Crystal  Symmetry  Case  Functional  Remark  Highest zone-center phonon frequency [cm⁻¹]  measured
rutile MgF2  P42/mnm  -3.6% biaxial strain in the (001) plane  GGA-PBEsol  without LO-TO splitting  549  unstrained MgF2 (rutile, P42/mnm): highest zone-centre phonon = 511.2 cm⁻¹ (single crystal, 300 K, Raman spectroscopy)